DFT results

Formula, Symmetry, Case, Method, Remark, Result, experiment
La4SnSe3(100), I4/mmm, 6.1 Å thick film, HISS, -, work function 2.88 eV, -
Li2Ti6O13, C2/m, -, HSE06, -, theoretical widest gap near the Fermi level 4.689 eV; theoretical gap between filled and empty levels 4.689 eV, band gap 3.52 eV (powder)
HgSnS(010), P2_1/m, 9.9 Å thick film, rMS-RPBEl, -, ionization energy 4.01 eV, -
TaIr5Al4, P4/mmm, "niobium atom occupying a tantalum lattice site, 1-in-4 replacement", PBEsol, -, density of states within about 0.4 eV of the Fermi level 0.213 states/eV per atom, -
Ca3SiO4Br2, P-1, -, GAM, -, mean electronic relative permittivity 3.251; long-wavelength refractive index (mean over directions) 1.803, -
YPtAl(010), Pnma, 8.7 Å thick film, r2SCAN, -, density of states within about 0.2 eV of the Fermi level 0.542 states/eV per atom, -
NpB2, P6/mmm, "neutral boron vacancy, 24-atom simulation cell, B-rich chemical potentials", PBEsol, -, defect formation energy 3.25 eV, -
Ta3NbW8, P3m1, "neutral tungsten vacancy (site 2 of 8), 36 atoms per supercell", HSE06, -, density of states within about 0.4 eV of the Fermi level 0.504 states/eV per atom, -
Ru2IrSi3, P4/mmm, -, PET-OMAD-S (machine-learned potential), -, bulk modulus 257 GPa, -
Mo2Ru3Si3Ge2, P2/m, "neutral molybdenum vacancy, 30 atoms per supercell", PBEsol, doubtful: this method may have relaxed the cell to another structure than the given one, density of states within about 0.4 eV of the Fermi level 0.544 states/eV per atom, -
KGeF3, P2_1/m, -, r2SCAN, -, volume 18.4 Å³/atom, -
Cu2AlTeSe2(100), Cmc2_1, 5.9 Å thick film, HSE06, doubtful: it includes the strain energy of another functional's geometry, surface energy 0.28 J/m2, -
Li4Bi4SeS3, Cm, -, BLYP, doubtful: it includes the strain energy of another functional's geometry, energy of mixing from LiBiS and LiBiSe in the P21/m structure 0.503 meV/atom, -
RuCo2PtAl4, C2/m, "zinc atom occupying a cobalt lattice site, 1-in-8 replacement", MS-PBEl, doubtful: it includes the strain energy of another functional's geometry, substitution energy 1.13 eV, -
Co, Fm-3m, "Si substituting for Co, 1 in 27", PBEsol, -, lattice constant a 3.466 Å; mean distance from the doped site to its 12 nearest neighbours 2.472 Å; change in volume per atom -0.403 %, -
CdHgZn2Te4, Cm, -, PBEsol, -, volume 31.0 Å³/atom, -
NaH3Co2Mo2O10, C2/m, "Cu substituting for Co, 1 in 4", r2SCAN, -, lattice constant a 9.351 Å; lattice constant b 6.342 Å; lattice constant c 7.618 Å; mean distance from the doped site to its 6 nearest neighbours 2.093 Å; change in volume per atom 0.908 %, -
Na4MgSi2Se6, C2, "antimony atom occupying a silicon lattice site, 1-in-4 replacement", HLE16, doubtful, theoretical widest gap near the Fermi level 1.644 eV, "undoped Na4MgSi2Se6 (monoclinic, C2): band gap 2.85 eV"
Y6Al2N(111), Fm-3m, 21.9 Å thick film, PBEsol, -, work function 3.56 eV, -
Cd3HgS4, Pm-3m, -, WC, doubtful: the cell and its end members may not have kept one structure, energy of mixing from CdS and HgS in the Fm-3m structure 3.669 meV/atom, -
In3Ga5As8, Fmm2, "neutral gallium-on-indium antisite defect (site 2 of 2), relative to the pure elements, supercell of 32 atoms", r2SCAN, -, defect formation energy -0.12 eV, -
Ba2ScBiO6, R-3, "chlorine atom occupying an oxygen lattice site, 1-in-18 replacement", r2SCAN, -, net spin moment of the cell 1 μB; largest spin moment on one atom 0.169 μB, -
Sn2OF2, C2/m, "neutral tin vacancy (3-fold site), relative to the pure elements, supercell of 30 atoms", HSE06, doubtful: it includes the strain energy of another functional's geometry, defect formation energy 2.62 eV, -
HfTiS4, P2_1, -, HSE06, -, lattice constant a 5.943 Å; lattice constant b 6.165 Å; lattice constant c 6.210 Å; density 5.240 g/cm³; mean distance to the nearest neighbour 2.434 Å; β of the conventional cell 98.96 °, -